First-principles data

We ran G₀W₀@HSE06 on PbPr2Ge2S8 (#9) (remark: 4f levels left out) and found that its lowest direct QP gap from one-shot GW starting from HSE06 is 3.75 eV and its G0W0 offset of the lowest direct gap above the band gap (HSE06 starting point) is 0.12 eV. Experimentally, NiWO4 (P2/c) has a bulk modulus of 137 GPa (monoclinic wolframite, powder, high-pressure synchrotron XRD). When NiWO4 (P2/c) is calculated with HSE06, the E (HSE06) is 188 GPa, the modulus of rigidity is 71.5 GPa, the modulus of volume elasticity is 171 GPa and the minimum shear modulus is 35.3 GPa. We ran HSE06 on NaGaSe2 (I4/mcm) and found that its calculated bandgap is 2.60 eV. When a (210) slab of YNi$_4$As$_2$ (P4$_2$/mnm) (ISPIN = 1) is calculated with r2SCAN, the work function Φ is 3.67 eV. We ran r2SCAN on Cs$_2$Ba$_2$O$_3$ (P2$_1$/c) and found that its net magnetic moment μ is 0.00 μ_B/atom. When a (01$\bar{1}$4) slab of Mg$_3$Te$_2$S (P3m1) is calculated with r2SCAN+rVV10, the surface energy per unit area is 0.47 J m-2. We ran r2SCAN on orthorhombic BaZn$_2$As$_2$ and found that its bulk modulus K is 59 GPa. When GaTiN2 (P4/mmm) is calculated with r2SCAN, the cell volume per atom is 9.7 Å^3/atom. We ran derived from the RPA on a second structure type (on r2SCAN's orbitals) on hexagonal zinc telluride (P6$_3$mc) and found that its absolute value of the energy difference with respect to the NaCl-type structure in the random-phase approximation is 328 meV per atom. When Ba4OF6 (P42/nmc) is calculated with diffusion Monte Carlo on cohesion (with LDA's fixed nodes), the DMC atomization energy per atom is 5.28 eV/atom. We ran r2SCAN on Sc2TiO5 (Cmcm) and found that its net magnetic moment μ is 0.00 μ_B/atom. We ran r2SCAN on CsTa(PO4)2 (#12) and found that its enthalpy of formation is -2.69 eV/atom. When NiZr$_2$Te$_4$ (Cm) is calculated with r2SCAN+rVV10, the cell volume per atom is 26.1 Å^3/atom. When Mn3Ir (P63/mmc) is calculated with r2SCAN, the enthalpy of formation is -0.34 eV/atom. When Li2MgH4 (Pbam) is calculated with r2SCAN+rVV10, the enthalpy of formation is -0.37 eV/atom. We ran r2SCAN on Al$_2$CS (R$\bar{3}$m) and found that its cell volume per atom is 15.9 Å^3/atom. We ran r2SCAN on a (31$\bar{4}$2) slab of La$_6$TaO$_{12}$ (R$\bar{3}$) and found that its surface energy per unit area is 0.77 J m-2. When ordered ZnSe$_{0.25}$S$_{0.75}$ (I$\bar{4}$2m) is calculated with the RPA on the bulk modulus (on r2SCAN's orbitals), the random phase approximation (RPA) bulk modulus B is 76 GPa. When BaMg2(PO4)2 (P-3) is calculated with r2SCAN, the modulus of rigidity is 25 GPa and the Young's modulus is 68 GPa. Experimentally, DyCrO3 (Pnma) has a volume of 11.01 Å³/atom (diffraction). We ran r2SCAN+U on dysprosium chromite (Pnma) and found that its cell volume per atom is 10.9 Å^3/atom. We ran r2SCAN on NbV$_3$O$_8$ (Cm) and found that its maximum local magnetic moment is 1.32 μB, its μ_0M_s is 0.32 T and its energy by which FM order is favored over the best competing order is 4 meV per magnetic atom. When a (11$\bar{2}$0) slab of Mn$_5$Co$_6$Ge (P$\bar{3}$m1) is calculated with r2SCAN, the work function Φ is 4.39 eV. When MnCo$_5$ (Cmmm) is calculated with r2SCAN, the enthalpy of formation is -0.07 eV/atom. When a (010) slab of Sc$_3$IrC$_4$ (C2/m) is calculated with r2SCAN, the surface energy per unit area is 1.99 J m-2.